DFT results

Formula	Symmetry	Case	Functional	Remark	Electron affinity χ [eV]	experimental value
strontium cadmium arsenide SrCd2As2	P-3m1, no. 164	(10-11) surface, 3.4 Å slab	HSE06@PBE	-	2.86	-
Si3H	-	two-dimensional structure, bromine replacing the outermost hydrogen	WC	-	4.52	-
2H-SiC (10-10)	P63mc, no. 186	d_slab = 8.0 Å, hydrogen termination	HSE06@PBE	-	1.58	-
rock salt PbSe (001)	Fm-3m, no. 225	15.3 Å slab	PBE	-	3.77	PbSe (Fm-3m): electron affinity 4.2 eV
GaAlP2	R3m	(11-20) surface, 3.9 Å film	r2SCAN	-	3.69	-
ordered Cd0.75Zn0.25Te (010)	Cm, no. 8	11.3 Å slab	r2SCAN	-	3.45	-
α-SnSe	Pnma	sheet, 1 layer	LDA	doubtful: the k-points may have missed a band edge, or a crossing of bands	3.69	SnSe (orthorhombic (GeS-type, Pnma)): electron affinity 4.03 eV ((100) face, photoemission plus optical absorption)
indium sulfide InS	-	two-dimensional structure	SCAN	-	4.40	-
CdZnSSe	R3m	(11-20) surface, 4.1 Å film	PBEsol	-	3.67	-
AlOCl	Pmmn, no. 59	two-dimensional structure, number of layers: 1	LDA	-	1.78	-
cubic SrF2 (311)	-	5.3 Å slab	HSE06@PBE	-	1.20	-
CuPt-ordered GaP0.5As0.5 (11-20)	-	3.9 Å slab	PBE0@PBE	-	3.05	-
α-cristobalite GeO2 (001)	-	7.3 Å slab	PBEsol	-	6.02	-
SiO2 (010)	Cc, no. 9	8.7 Å slab	HSE06@PBE	-	4.26	SiO2 (amorphous): electron affinity 0.9 eV (298 K)
PtSeTe	P3m1, no. 156	two-dimensional structure, number of layers: 1	rev-vdW-DF2	doubtful	4.85	-
ScPO4 (100)	I-4, no. 82	8.6 Å slab	PBE0	-	3.34	-
chalcopyrite MgSiN2 (110)	I-42d, no. 122	4.9 Å slab	PBEsol	-	3.04	-
Bi2OS2	P4/nmm, no. 129	two-dimensional structure, number of layers: 1	rev-vdW-DF2	-	4.31	-
tin silicide SnSi5	P3m1, no. 156	(11-20) surface, d_slab = 4.0 Å, hydrogen termination	HSE06@PBE	-	2.71	-
WS2	P63/mmc	sheet, 2 layers	r2SCAN	-	3.93	WS2 (R3m): electron affinity 3.62 eV (film, 1 layer, inverse photoemission with UPS)
BGaAlP3 (010)	Imm2, no. 44	3.6 Å slab	r2SCAN	-	3.86	-
CuPt-ordered In0.5Ga0.5Sb (11-20)	-	4.5 Å slab	HSE06+D3(BJ)	-	3.53	-
ordered In0.75Ga0.25Se0.375S0.625	-	two-dimensional structure	LDA	doubtful	4.65	-
ordered WS1.5Se0.5	Pm, no. 6	two-dimensional structure, layer count 2	HSE06@PBE	doubtful	3.50	-
bismuth bromide BiBr3	C2/m, no. 12	two-dimensional structure, layer count 2	r²SCAN+D3(BJ)	-	4.13	-
1T-HfS2	P-3m1	sheet, 3 layers	optB88-vdW	doubtful: the cell isn't fully relaxed	5.44	-
Be2BiI	P3m1	(11-20) surface, 6.2 Å film	PBEsol	doubtful: the cells may differ in a second way, such as a distortion that only some of them made, so their differences needn't come from the stated change	3.97	-
CaHF	F-43m	(110) surface, 11.5 Å film	HSE06	-	0.89	-
LaSbO4	Pbcn	(100) surface, 8.1 Å film	PBEsol	-	4.15	-
calcium zinc antimonide CaZn2Sb2	-	thin (10-11)-oriented layer, approximately 14 Å thick, with Mg on the outermost Zn sites	r2SCAN	-	2.84	-
SnSSe	C2/m, no. 12	two-dimensional structure, layer count 3	HSE06@PBE	-	5.08	-
ordered Hf0.5Zr0.5O2 (010)	Pmmn, no. 59	7.1 Å slab	LAK	-	2.09	-